Relaxed structures from a DFT study of Pd on Ge's site in GeSe (Pnma)

They can include metastable forms and reference structures, such as a clean host or a free molecule. Learned potentials proposed many of the starting structures, and made any amorphous part.

A periodic cell (Ge23PdSe24), relaxed in r2SCAN+rVV10:
48
Lattice="0 -3.7969 -9.0978 0 -11.3908 0 -10.9665 0 -4.5489" pbc="T T T"
Pd -9.974 -14.23 -12.425
Se -9.254 -8.544 -11.497
Se -9.358 -12.051 -11.432
Se -9.402 -5.014 -11.349
Ge -6.888 -12.251 -10.908
Ge -6.892 -4.732 -10.915
Ge -6.755 -8.505 -10.829
Ge -1.334 -8.568 -9.622
Se -7.204 -2.793 -9.268
Se -7.12 -10.391 -9.148
Se -7.051 -6.631 -9.128
Se -3.748 -12.392 -9.049
Se -3.807 -8.576 -9.048
Se -3.661 -4.777 -9.034
Ge -9.537 -6.649 -8.677
Ge -9.648 -2.844 -8.663
Ge -9.614 -10.388 -8.634
Ge -4.167 -10.501 -7.363
Ge -4.148 -6.673 -7.38
Ge -3.917 -2.898 -7.387
Se -9.367 -12.324 -6.977
Se -9.275 -4.738 -7.001
Se -9.352 -8.518 -6.896
Se -1.682 -10.418 -6.756
Se -1.371 -2.846 -6.764
Se -1.686 -6.689 -6.733
Ge -6.809 -4.677 -6.402
Ge -7.021 -12.179 -6.11
Ge -6.978 -8.672 -6.098
Ge -1.222 -12.265 -5.08
Ge -1.226 -4.821 -5.056
Ge -1.384 -8.556 -5.032
Se -7.115 -6.561 -4.684
Se -7.195 -2.839 -4.659
Se -3.722 -12.387 -4.547
Se -3.868 -8.599 -4.492
Se -3.734 -4.744 -4.545
Se -7.714 -10.445 -4.367
Ge -9.59 -6.561 -4.119
Ge -9.664 -2.903 -4.044
Ge -4.195 -6.656 -2.875
Ge -4.082 -2.877 -2.855
Ge -4.108 -10.525 -2.805
Se -1.633 -10.434 -2.245
Se -1.713 -6.651 -2.219
Se -1.613 -2.871 -2.221
Ge -1.27 -8.533 -0.563
Ge -1.155 -0.945 -0.594

A periodic cell (Ge23PdSe24, atomic moments summing to 1.6 μB), relaxed in r2SCAN+rVV10:
48
Lattice="0 -3.7969 -9.0978 0 -11.3908 0 -10.9665 0 -4.5489" pbc="T T T"
Ge -9.679 -10.429 -13.079
Ge -9.703 -6.596 -13.056
Pd -10.502 -14.202 -12.813
Se -9.454 -12.271 -11.382
Se -9.313 -8.518 -11.43
Se -9.424 -4.757 -11.386
Ge -6.945 -12.319 -10.996
Ge -6.912 -4.637 -11.014
Ge -6.801 -8.482 -10.906
Ge -1.211 -8.563 -9.586
Se -7.113 -2.8 -9.264
Se -7.073 -10.415 -9.248
Se -7.038 -6.553 -9.249
Se -3.715 -8.597 -9.053
Se -3.545 -4.783 -9.058
Se -3.587 -12.432 -9.032
Ge -9.545 -10.411 -8.75
Ge -9.513 -6.578 -8.761
Ge -9.562 -2.845 -8.723
Ge -4.115 -10.523 -7.408
Ge -4.109 -6.686 -7.413
Ge -4.099 -2.935 -7.43
Se -9.323 -12.332 -7.075
Se -9.312 -8.492 -7.06
Se -9.258 -4.718 -7.017
Se -1.676 -10.466 -6.704
Se -1.669 -6.683 -6.71
Se -1.657 -2.879 -6.669
Ge -6.852 -4.69 -6.274
Ge -6.981 -12.148 -6.169
Ge -6.961 -8.619 -6.182
Ge -1.328 -12.328 -5.007
Ge -1.371 -8.575 -5.006
Ge -1.277 -4.827 -5.001
Se -7.869 -10.391 -4.6
Se -7.234 -6.607 -4.607
Se -7.266 -2.774 -4.619
Se -3.821 -12.425 -4.504
Se -3.856 -8.59 -4.479
Se -3.736 -4.804 -4.392
Ge -4.164 -10.524 -2.82
Ge -4.091 -6.739 -2.731
Ge -4.042 -2.885 -2.733
Se -1.646 -10.476 -2.352
Se -1.516 -2.844 -2.17
Se -1.568 -6.709 -2.135
Ge -1.123 -8.732 -0.598
Ge -1.062 -0.841 -0.617

A periodic cell (Ge23PdSe24, charge +2), relaxed in r2SCAN+rVV10 with forces of up to 0.11 eV/Å left:
48
Lattice="0 -3.7969 -9.0978 0 -11.3908 0 -10.9665 0 -4.5489" pbc="T T T"
Ge -9.893 -10.408 -12.974
Ge -9.876 -6.586 -12.979
Pd -10.439 -14.157 -12.695
Se -9.396 -8.505 -11.353
Se -9.509 -4.758 -11.291
Se -9.478 -12.221 -11.247
Ge -6.947 -4.571 -11.054
Ge -6.908 -12.29 -11.031
Ge -6.84 -8.44 -11.016
Se -6.929 -10.358 -9.307
Se -6.979 -6.513 -9.336
Se -7.082 -2.753 -9.277
Se -3.533 -12.436 -9.028
Se -3.655 -8.612 -9.047
Se -3.54 -4.809 -9.035
Ge -9.361 -10.432 -8.842
Ge -9.431 -6.564 -8.834
Ge -9.545 -2.826 -8.734
Ge -4.102 -10.533 -7.415
Ge -4.127 -6.714 -7.416
Ge -4.045 -2.933 -7.44
Se -9.302 -8.516 -7.178
Se -9.353 -12.271 -7.106
Se -9.263 -4.727 -7.071
Se -1.686 -10.476 -6.669
Se -1.708 -6.707 -6.672
Se -1.609 -2.881 -6.679
Ge -6.877 -4.695 -6.235
Ge -7.067 -12.134 -6.085
Ge -7.027 -8.621 -6.065
Ge -1.321 -12.341 -4.972
Ge -1.359 -8.589 -4.98
Ge -1.28 -4.845 -4.972
Se -7.443 -6.58 -4.597
Se -7.429 -2.767 -4.6
Se -3.803 -12.455 -4.496
Se -8.015 -10.346 -4.497
Se -3.824 -8.634 -4.428
Se -3.74 -4.821 -4.394
Ge -4.115 -10.565 -2.781
Ge -4.062 -6.761 -2.719
Ge -4.046 -2.915 -2.74
Se -1.603 -10.508 -2.305
Se -1.524 -2.867 -2.181
Se -1.553 -6.724 -2.114
Ge -1.095 -8.741 -0.591
Ge -1.07 -0.904 -0.593
Ge -1.187 -4.774 -0.514

A periodic cell (Ge23PdSe24, charge -2), relaxed in r2SCAN+rVV10 with forces of up to 0.14 eV/Å left:
48
Lattice="0 -3.7969 -9.0978 0 -11.3908 0 -10.9665 0 -4.5489" pbc="T T T"
Ge -9.698 -10.432 -12.995
Ge -9.715 -6.586 -12.974
Pd -10.695 -14.284 -12.749
Se -9.25 -8.505 -11.377
Se -9.371 -12.222 -11.291
Se -9.333 -4.79 -11.289
Ge -6.901 -12.261 -10.962
Ge -6.86 -4.666 -10.992
Ge -6.715 -8.471 -10.845
Se -7.079 -2.793 -9.268
Se -6.981 -10.379 -9.17
Se -6.96 -6.577 -9.168
Se -3.455 -12.404 -9.053
Se -3.655 -8.594 -9.032
Se -3.412 -4.802 -9.045
Ge -9.496 -10.396 -8.838
Ge -9.473 -6.571 -8.847
Ge -9.546 -2.839 -8.779
Ge -4.057 -2.926 -7.491
Ge -4.021 -10.547 -7.408
Ge -4.012 -6.659 -7.4
Se -9.328 -12.328 -7.133
Se -9.316 -8.466 -7.079
Se -9.29 -4.714 -7.062
Se -1.608 -10.443 -6.648
Se -1.609 -6.707 -6.624
Se -1.663 -2.868 -6.595
Ge -6.886 -4.691 -6.314
Ge -7.014 -8.634 -6.173
Ge -7.015 -12.109 -6.149
Ge -1.348 -12.321 -4.949
Ge -1.395 -8.581 -4.897
Ge -1.354 -4.839 -4.858
Se -7.303 -2.781 -4.659
Se -7.997 -10.411 -4.588
Se -7.27 -6.588 -4.635
Se -3.846 -12.39 -4.477
Se -3.896 -8.601 -4.454
Se -3.858 -4.772 -4.522
Ge -4.101 -6.686 -2.77
Ge -4.044 -2.91 -2.768
Ge -4.077 -10.51 -2.731
Se -1.552 -10.448 -2.329
Se -1.631 -6.683 -2.3
Se -1.557 -2.878 -2.307
Ge -1.211 -4.789 -0.686
Ge -0.812 -0.801 -0.579
Ge -0.872 -8.773 -0.487

A periodic cell (Ge23PdSe24, charge -3, atomic moments summing to 0.6 μB), relaxed in r2SCAN+rVV10:
48
Lattice="0 -3.7969 -9.0978 0 -11.3908 0 -10.9665 0 -4.5489" pbc="T T T"
Ge -9.692 -10.418 -13.009
Ge -9.688 -6.593 -12.976
Pd -10.692 -14.285 -12.665
Se -9.215 -8.508 -11.367
Se -9.361 -12.238 -11.334
Se -9.308 -4.78 -11.312
Ge -6.886 -12.272 -10.951
Ge -6.84 -4.649 -10.982
Ge -6.694 -8.475 -10.816
Se -6.997 -10.395 -9.153
Se -6.955 -6.56 -9.164
Se -7.075 -2.792 -9.246
Se -3.429 -12.441 -9.053
Se -3.701 -8.606 -9.06
Se -3.379 -4.756 -9.023
Ge -9.505 -10.392 -8.789
Ge -9.468 -6.573 -8.825
Ge -9.56 -2.799 -8.754
Ge -4.068 -2.906 -7.451
Ge -4.006 -10.583 -7.435
Ge -3.967 -6.638 -7.4
Se -9.296 -12.303 -7.09
Se -9.293 -8.463 -7.057
Se -9.313 -4.696 -7.053
Se -1.604 -10.478 -6.664
Se -1.59 -6.699 -6.613
Se -1.695 -2.887 -6.49
Ge -6.893 -4.683 -6.31
Ge -6.905 -12.118 -6.185
Ge -6.918 -8.602 -6.219
Ge -1.381 -12.338 -4.909
Ge -1.409 -8.588 -4.936
Ge -1.442 -4.84 -4.67
Se -7.754 -10.389 -4.617
Se -7.252 -6.598 -4.635
Se -3.964 -4.811 -4.596
Se -7.257 -2.759 -4.65
Se -3.885 -12.346 -4.5
Se -3.92 -8.634 -4.497
Ge -4.137 -2.923 -2.86
Ge -4.192 -6.709 -2.841
Ge -4.092 -10.497 -2.724
Se -1.739 -6.677 -2.385
Se -1.677 -2.93 -2.402
Se -1.565 -10.452 -2.338
Ge -1.294 -4.808 -0.764
Ge -0.81 -8.851 -0.458
Ge -0.775 -0.688 -0.52

A periodic cell (Ge23PdSe24, charge -1, atomic moments summing to 0.8 μB), relaxed in r2SCAN+rVV10 with forces of up to 0.11 eV/Å left:
48
Lattice="0 -3.7969 -9.0978 0 -11.3908 0 -10.9665 0 -4.5489" pbc="T T T"
Ge -9.718 -10.447 -13.024
Ge -9.747 -6.591 -12.982
Pd -10.546 -14.254 -12.777
Se -9.299 -8.529 -11.414
Se -9.414 -12.233 -11.309
Se -9.363 -4.823 -11.273
Ge -6.925 -12.289 -10.982
Ge -6.876 -4.695 -10.976
Ge -6.758 -8.492 -10.88
Se -7.084 -2.8 -9.271
Se -7.029 -10.403 -9.206
Se -6.988 -6.616 -9.178
Se -3.442 -12.39 -9.063
Se -3.406 -4.777 -9.055
Se -3.636 -8.584 -9.029
Ge -9.527 -10.411 -8.803
Ge -9.492 -6.586 -8.83
Ge -9.549 -2.861 -8.774
Ge -3.995 -2.901 -7.497
Ge -4.041 -10.537 -7.416
Ge -4.021 -6.646 -7.412
Se -9.334 -12.346 -7.116
Se -9.329 -8.494 -7.061
Se -9.286 -4.733 -7.063
Se -1.637 -10.416 -6.639
Se -1.624 -6.689 -6.633
Se -1.599 -2.854 -6.65
Ge -6.887 -4.701 -6.31
Ge -7.041 -12.14 -6.125
Ge -7.037 -8.654 -6.135
Ge -1.32 -12.305 -4.969
Ge -1.401 -8.559 -4.89
Ge -1.323 -4.816 -4.912
Se -7.283 -6.596 -4.628
Se -7.325 -2.803 -4.644
Se -3.813 -12.405 -4.475
Se -7.99 -10.43 -4.535
Se -3.807 -4.755 -4.467
Se -3.897 -8.576 -4.439
Ge -4.087 -10.512 -2.748
Ge -4.081 -6.679 -2.74
Ge -4.024 -2.884 -2.732
Se -1.564 -10.437 -2.366
Se -1.583 -6.674 -2.252
Se -1.51 -2.836 -2.246
Ge -0.883 -8.716 -0.576
Ge -1.174 -4.765 -0.62
Ge -0.848 -0.79 -0.629

A periodic cell (Ge23PdSe24, charge +1, atomic moments summing to 0.8 μB), relaxed in r2SCAN+rVV10 with forces of up to 0.14 eV/Å left:
48
Lattice="0 -3.7969 -9.0978 0 -11.3908 0 -10.9665 0 -4.5489" pbc="T T T"
Ge -9.75 -10.411 -13.034
Ge -9.758 -6.599 -13.027
Pd -10.419 -14.177 -12.72
Se -9.344 -8.508 -11.401
Se -9.439 -12.223 -11.306
Se -9.461 -4.785 -11.317
Ge -6.907 -12.3 -10.964
Ge -6.916 -4.608 -10.995
Ge -6.804 -8.463 -10.916
Ge -1.223 -8.58 -9.585
Se -7.03 -6.536 -9.251
Se -7.042 -10.387 -9.236
Se -7.113 -2.78 -9.236
Se -3.723 -8.607 -9.058
Se -3.56 -4.804 -9.055
Se -3.557 -12.437 -9.044
Ge -9.51 -10.405 -8.77
Ge -9.501 -6.561 -8.772
Ge -9.577 -2.831 -8.712
Ge -4.041 -2.935 -7.452
Ge -4.132 -10.539 -7.423
Ge -4.148 -6.702 -7.418
Se -9.355 -12.303 -7.07
Se -9.326 -8.493 -7.081
Se -9.266 -4.713 -7.029
Se -1.705 -10.457 -6.691
Se -1.716 -6.695 -6.699
Se -1.594 -2.875 -6.707
Ge -6.863 -4.688 -6.269
Ge -7.058 -12.135 -6.096
Ge -7.03 -8.63 -6.088
Ge -1.311 -12.318 -5.013
Ge -1.389 -8.572 -4.993
Ge -1.282 -4.841 -5.002
Se -7.297 -6.582 -4.587
Se -7.312 -2.775 -4.597
Se -3.795 -12.44 -4.51
Se -7.974 -10.38 -4.493
Se -3.862 -8.613 -4.455
Se -3.741 -4.804 -4.418
Ge -4.128 -10.55 -2.801
Ge -4.047 -2.899 -2.754
Ge -4.097 -6.737 -2.743
Se -1.615 -10.494 -2.337
Se -1.53 -2.876 -2.179
Se -1.581 -6.713 -2.136
Ge -1.09 -8.728 -0.621
Ge -1.059 -0.894 -0.624

A periodic cell (Ge23PdSe24), relaxed in r2SCAN+rVV10 with forces of up to 0.17 eV/Å left:
48
Lattice="0 -3.7969 -9.0978 0 -11.3908 0 -10.9665 0 -4.5489" pbc="T T T"
Ge -9.593 -10.384 -13.038
Ge -9.655 -6.585 -12.899
Se -9.445 -12.304 -11.384
Se -9.163 -8.51 -11.32
Se -9.263 -4.779 -11.211
Ge -6.912 -12.383 -10.956
Ge -6.676 -8.512 -10.762
Ge -6.782 -4.737 -10.77
Ge -1.232 -4.812 -9.558
Ge -1.225 -8.584 -9.548
Se -7.029 -10.496 -9.184
Se -7.067 -2.783 -9.143
Se -3.714 -8.647 -8.993
Se -6.943 -6.636 -9.017
Se -3.716 -4.842 -8.98
Se -3.607 -12.458 -8.942
Ge -9.467 -6.45 -8.894
Ge -9.517 -10.479 -8.727
Ge -9.557 -2.819 -8.669
Ge -4.041 -10.542 -7.306
Ge -4.073 -6.76 -7.314
Ge -4.073 -2.985 -7.275
Se -9.362 -12.321 -6.977
Se -9.295 -8.615 -7.018
Se -9.281 -4.716 -7.015
Se -1.584 -10.529 -6.706
Se -1.596 -6.729 -6.675
Se -1.615 -2.951 -6.668
Ge -6.858 -4.649 -6.265
Ge -6.995 -12.187 -6.216
Ge -6.816 -8.538 -6.248
Ge -1.318 -12.431 -5.008
Ge -1.276 -8.632 -5.002
Ge -1.294 -4.826 -4.985
Pd -9.83 -9.221 -4.654
Se -7.572 -10.299 -4.552
Se -7.147 -6.576 -4.622
Se -7.233 -2.739 -4.585
Se -3.821 -12.44 -4.478
Se -3.779 -8.65 -4.477
Se -3.763 -4.874 -4.411
Ge -4.163 -10.541 -2.795
Ge -4.113 -2.945 -2.76
Ge -4.071 -6.795 -2.745
Se -1.67 -10.546 -2.195
Se -1.552 -6.737 -2.137
Se -1.619 -2.909 -2.141
Ge -1.234 -8.682 -0.612

A periodic cell (Ge47PdSe48), relaxed in r2SCAN+rVV10:
96
Lattice="-10.9665 0 9.0978 10.9665 0 9.0978 0 11.3908 9.0978" pbc="T T T"
Se -1.623 0.908 2.332
Ge -1.358 2.835 4
Se 3.851 1.006 4.448
Ge 1.366 1.009 5.013
Ge 1.346 4.807 5.068
Ge -4.144 0.957 6.267
Se -1.648 0.958 6.843
Se 1.614 2.899 6.757
Se 1.613 6.684 6.786
Se -1.631 4.748 6.855
Ge 4.099 2.903 7.302
Ge -1.392 2.848 8.546
Ge -1.354 6.647 8.562
Se 3.872 0.986 8.991
Se 3.87 4.783 9.042
Se -7.522 1.126 9.087
Se -3.903 2.844 9.131
Se -3.862 6.651 9.103
Se 7.29 2.814 9.175
Ge 1.379 0.976 9.573
Ge 1.372 4.771 9.618
Ge 1.282 8.629 9.783
Ge 6.885 4.739 10.824
Ge -4.174 4.767 10.816
Ge -4.15 8.532 10.81
Ge 6.875 0.921 10.867
Ge -4.138 0.953 10.858
Se -9.525 2.942 11.348
Se 1.619 2.851 11.291
Se -1.632 0.957 11.374
Se -1.659 4.748 11.375
Se 1.624 6.611 11.371
Se -1.651 8.531 11.414
Se 1.538 10.456 11.447
Ge -7.008 2.873 11.792
Ge 3.988 10.476 11.827
Ge 4.113 2.859 11.876
Ge 4.134 6.641 11.917
Ge -6.844 6.698 11.908
Ge -1.358 2.854 13.074
Ge -1.341 6.63 13.083
Ge -1.354 10.421 13.135
Se 3.873 0.923 13.545
Se 3.822 4.726 13.609
Se -7.137 4.765 13.555
Se -7.092 8.591 13.621
Se 3.919 8.558 13.59
Se -3.857 2.857 13.657
Se 7.095 2.858 13.664
Se -3.83 6.614 13.736
Se 7.138 6.65 13.662
Se -3.865 10.423 13.69
Ge 1.403 8.653 13.969
Ge 1.373 0.876 14.053
Ge 1.304 4.849 14.143
Ge -4.177 0.948 15.329
Ge -4.082 4.703 15.412
Ge 6.844 4.758 15.364
Ge -4.136 8.532 15.415
Ge 6.85 8.551 15.359
Se 1.74 2.765 15.729
Se 1.6 6.689 15.811
Se 1.613 10.482 15.771
Se -1.653 0.912 15.904
Se -1.534 4.7 15.993
Se -1.639 8.54 15.973
Se 9.344 8.549 15.955
Ge 4.085 6.679 16.359
Ge 4.099 10.478 16.363
Ge 4.279 2.867 16.527
Ge -6.867 6.729 16.474
Ge -6.982 10.583 16.552
Ge -1.25 2.75 17.531
Ge -1.337 6.664 17.694
Ge 9.631 10.422 17.668
Ge -1.4 10.454 17.654
Pd 1.165 2.216 18.069
Se 3.884 4.825 18.132
Se 3.843 8.581 18.064
Se -3.853 6.634 18.208
Se -7.183 8.613 18.192
Se 7.123 10.438 18.235
Se -3.913 10.467 18.224
Ge 1.386 4.833 18.721
Ge 1.359 8.589 18.683
Ge -4.167 8.542 19.904
Se 1.64 6.761 20.429
Se 1.647 10.473 20.373
Se -1.601 4.745 20.474
Se -1.65 8.553 20.457
Ge 4.152 10.431 20.954
Ge -1.324 6.659 22.161
Ge -1.347 10.442 22.158
Se -3.847 10.446 22.742
Ge 1.364 8.541 23.243
Se 1.564 10.457 24.924

A periodic cell (Ge47PdSe48, charge -2), relaxed in r2SCAN+rVV10:
96
Lattice="-10.9665 0 9.0978 10.9665 0 9.0978 0 11.3908 9.0978" pbc="T T T"
Pd 0.009 0.951 0.903
Se -1.838 0.959 2.527
Ge -1.39 2.907 4.115
Se 3.848 0.942 4.422
Ge 1.371 0.937 4.979
Ge 1.374 4.756 4.985
Ge -4.168 0.95 6.324
Se 1.62 2.847 6.696
Se 1.63 6.661 6.741
Se -1.653 0.951 6.869
Se -1.639 4.763 6.859
Ge 4.113 2.86 7.252
Ge -1.314 6.718 8.504
Ge -1.363 2.869 8.557
Se 3.875 0.941 8.952
Se 3.876 4.73 8.992
Se -7.256 0.946 9.063
Se 7.265 2.816 9.117
Se -3.869 2.873 9.104
Se -3.834 6.7 9.093
Ge 1.378 0.942 9.568
Ge 1.376 4.742 9.574
Ge 1.334 8.589 9.68
Ge 6.672 0.955 10.72
Ge -4.199 0.96 10.794
Ge 6.864 4.702 10.798
Ge -4.139 4.797 10.795
Ge -4.108 8.605 10.777
Se 1.639 2.833 11.263
Se 1.627 6.601 11.296
Se -1.656 0.958 11.361
Se -9.45 2.865 11.362
Se -1.634 4.77 11.369
Se -1.637 8.564 11.429
Se 1.517 10.414 11.36
Ge -6.984 2.848 11.787
Ge 3.981 10.429 11.783
Ge 4.14 2.841 11.867
Ge 4.127 6.62 11.874
Ge -6.842 6.655 11.871
Ge -1.364 2.857 13.062
Ge -1.349 6.64 13.105
Ge -1.391 10.397 13.2
Se 3.878 0.944 13.554
Se -3.864 2.877 13.617
Se 3.853 4.722 13.571
Se -7.096 4.767 13.569
Se 3.874 8.51 13.57
Se -7.105 8.553 13.568
Se 7.073 2.87 13.738
Se -3.857 6.652 13.664
Se 7.096 6.658 13.677
Se -3.892 10.425 13.732
Ge 1.377 8.514 14.074
Ge 1.378 0.941 14.158
Ge 1.344 4.698 14.164
Ge -4.139 0.965 15.304
Ge -4.06 4.743 15.374
Ge 6.808 4.787 15.412
Ge -4.167 8.51 15.404
Ge 6.91 8.579 15.38
Se -1.633 0.962 15.786
Se 1.684 2.824 15.844
Se 1.628 6.622 15.84
Se 1.618 10.423 15.793
Se -1.574 4.738 15.906
Se 9.4 8.575 15.898
Se -1.645 8.538 15.958
Ge 4.111 10.414 16.348
Ge 4.104 6.584 16.43
Ge -6.859 6.689 16.436
Ge 4.195 2.757 16.545
Ge -6.768 10.526 16.547
Ge -1.321 6.595 17.609
Ge -1.12 2.64 17.661
Ge -1.37 10.432 17.658
Ge 9.848 10.673 17.651
Se 3.875 8.539 18.087
Se 3.843 4.721 18.172
Se -3.835 6.608 18.213
Se -7.119 8.559 18.173
Se -3.873 10.434 18.211
Se 7.267 10.497 18.203
Ge 1.379 8.531 18.675
Ge 1.329 4.686 18.78
Ge -4.136 8.516 19.909
Se 1.626 6.676 20.395
Se 1.635 10.447 20.362
Se -1.634 4.743 20.547
Se -1.633 8.533 20.483
Ge 4.136 10.437 20.962
Ge -1.365 6.672 22.232
Ge -1.358 10.456 22.161
Se -3.859 10.442 22.722
Ge 1.354 8.579 23.259
Se 1.684 10.454 24.941

A periodic cell (Ge47PdSe48, charge -3, atomic moments summing to 0.6 μB), relaxed in r2SCAN+rVV10:
96
Lattice="-10.9665 0 9.0978 10.9665 0 9.0978 0 11.3908 9.0978" pbc="T T T"
Pd 0.095 0.956 0.972
Se -1.821 0.951 2.568
Ge -1.397 2.893 4.146
Se 3.869 0.948 4.414
Ge 1.392 0.945 4.975
Ge 1.395 4.758 4.965
Ge -4.135 0.944 6.365
Se 1.655 2.858 6.685
Se 1.648 6.659 6.742
Se -1.622 0.945 6.902
Se -1.632 4.736 6.864
Ge 4.156 2.862 7.242
Ge -1.314 6.733 8.446
Ge -1.354 2.868 8.583
Se 3.896 0.943 8.94
Se 3.9 4.731 8.978
Se -7.181 0.945 9.074
Se 7.354 2.775 9.085
Se -3.849 2.881 9.13
Se -3.811 6.716 9.101
Ge 1.394 0.943 9.542
Ge 1.399 4.743 9.566
Ge 1.352 8.586 9.669
Ge 6.696 0.948 10.678
Ge -4.181 0.95 10.81
Ge 6.915 4.635 10.771
Ge -4.093 4.822 10.817
Ge -4.049 8.656 10.759
Se 1.653 2.825 11.247
Se 1.644 6.602 11.291
Se -1.636 0.946 11.369
Se -9.414 2.89 11.379
Se -1.604 4.787 11.393
Se -1.605 8.586 11.437
Se 1.544 10.399 11.38
Ge -6.949 2.852 11.78
Ge 4.01 10.431 11.78
Ge 4.158 2.838 11.852
Ge 4.148 6.607 11.858
Ge -6.823 6.668 11.858
Ge -1.357 2.854 13.08
Ge -1.372 6.645 13.162
Ge -1.392 10.396 13.231
Se 3.88 0.948 13.546
Se -3.854 2.871 13.612
Se 3.862 4.714 13.56
Se -7.072 4.775 13.556
Se 7.072 6.594 13.627
Se -3.889 6.701 13.614
Se 3.888 8.5 13.552
Se -7.103 8.563 13.555
Se 7.074 2.85 13.767
Se -3.889 10.433 13.763
Ge 1.39 8.526 14.066
Ge 1.377 0.94 14.175
Ge 1.352 4.692 14.176
Ge -4.043 0.952 15.331
Ge -4.033 4.775 15.333
Ge 6.931 8.518 15.345
Ge 6.811 4.772 15.421
Ge -4.155 8.512 15.414
Se -1.538 0.956 15.747
Se -1.571 4.806 15.761
Se 1.648 6.623 15.835
Se 9.396 8.49 15.771
Se 1.647 10.428 15.784
Se 1.698 2.82 15.862
Se -1.635 8.546 15.968
Ge 4.148 10.417 16.332
Ge 4.133 6.589 16.414
Ge -6.833 6.692 16.422
Ge 4.223 2.759 16.542
Ge -6.742 10.521 16.544
Ge -1.311 6.552 17.545
Ge -0.959 2.569 17.685
Ge -1.363 10.417 17.688
Ge 10.01 10.738 17.677
Se 3.903 8.547 18.073
Se 3.881 4.724 18.163
Se -3.812 6.569 18.203
Se -7.093 8.557 18.169
Se -3.855 10.405 18.233
Se 7.352 10.524 18.174
Ge 1.401 8.535 18.648
Ge 1.362 4.694 18.759
Ge -4.1 8.46 19.919
Se 1.651 10.449 20.338
Se 1.644 6.685 20.377
Se -1.605 4.697 20.546
Se -1.609 8.501 20.496
Ge 4.15 10.445 20.953
Ge -1.36 10.434 22.181
Ge -1.377 6.643 22.267
Se -3.854 10.421 22.716
Ge 1.355 8.585 23.272
Se 1.696 10.456 24.962

A periodic cell (Ge47PdSe48, charge -1, atomic moments summing to 0.8 μB), relaxed in r2SCAN+rVV10:
96
Lattice="-10.9665 0 9.0978 10.9665 0 9.0978 0 11.3908 9.0978" pbc="T T T"
Se -1.611 0.948 2.411
Ge -1.315 2.916 4.068
Se 3.85 0.958 4.454
Ge 1.377 0.962 5.025
Ge 1.384 4.76 5.002
Ge -4.137 0.949 6.286
Se 1.628 2.867 6.727
Se 1.623 6.674 6.754
Se -1.642 0.945 6.884
Se -1.642 4.741 6.889
Ge 4.125 2.878 7.272
Ge -1.409 2.843 8.587
Ge -1.346 6.673 8.557
Se 3.907 0.955 8.978
Se 3.884 4.762 8.996
Se -7.909 0.957 9.136
Se 7.331 2.805 9.111
Se -3.854 6.67 9.113
Se -3.916 2.837 9.152
Ge 1.408 0.957 9.547
Ge 1.387 4.749 9.57
Ge 1.309 8.572 9.722
Pd -10.568 0.956 9.951
Ge 6.864 0.946 10.748
Ge 6.862 4.683 10.779
Ge -4.156 4.771 10.83
Ge -4.102 8.598 10.789
Ge -4.135 0.94 10.874
Se 1.644 2.842 11.261
Se 1.633 6.601 11.308
Se -1.631 0.942 11.394
Se -1.651 4.752 11.387
Se -1.631 8.521 11.436
Se -9.46 2.967 11.476
Se 1.501 10.35 11.475
Ge -6.977 2.864 11.824
Ge 3.99 10.454 11.817
Ge 4.139 2.845 11.859
Ge 4.142 6.638 11.888
Ge -6.83 6.672 11.887
Ge -1.365 2.853 13.086
Ge -1.358 6.616 13.132
Ge -1.317 10.373 13.171
Se 3.86 0.953 13.559
Se 3.864 4.723 13.572
Se -7.082 4.786 13.592
Se 3.887 8.526 13.588
Se -7.109 8.581 13.571
Se 7.13 2.847 13.684
Se -3.862 2.854 13.653
Se -3.857 6.632 13.708
Se 7.11 6.647 13.711
Se -3.839 10.441 13.682
Ge 1.349 0.956 14.069
Ge 1.349 4.784 14.093
Ge 1.386 8.551 14.089
Ge -4.142 0.94 15.343
Ge -4.062 4.714 15.416
Ge 6.83 4.74 15.395
Ge -4.136 8.541 15.39
Ge 6.904 8.56 15.42
Se -1.615 0.944 15.786
Se 1.563 2.873 15.754
Se 1.62 6.634 15.84
Se 1.629 10.443 15.819
Se -1.551 4.716 15.935
Se 9.411 8.551 15.936
Se -1.64 8.54 15.975
Ge 4.09 6.584 16.416
Ge -6.871 6.723 16.429
Ge 4.124 10.43 16.367
Ge 3.947 2.689 16.621
Ge -7.022 10.618 16.621
Ge -1.051 2.671 17.575
Ge -1.341 6.609 17.644
Ge 9.931 10.607 17.581
Ge -1.406 10.434 17.68
Se 3.884 8.54 18.087
Se 3.795 4.716 18.177
Se -3.851 6.61 18.201
Se -7.172 8.593 18.182
Se -3.914 10.443 18.241
Se 7.336 10.476 18.218
Ge 1.39 8.557 18.658
Ge 1.31 4.736 18.815
Ge -4.158 8.505 19.915
Se 1.632 6.709 20.4
Se 1.644 10.459 20.354
Se -1.634 4.762 20.525
Se -1.656 8.523 20.484
Ge 4.136 10.456 20.953
Ge -1.355 6.66 22.224
Ge -1.374 10.419 22.187
Se -3.87 10.421 22.75
Ge 1.343 8.515 23.197
Se 1.562 10.426 24.854
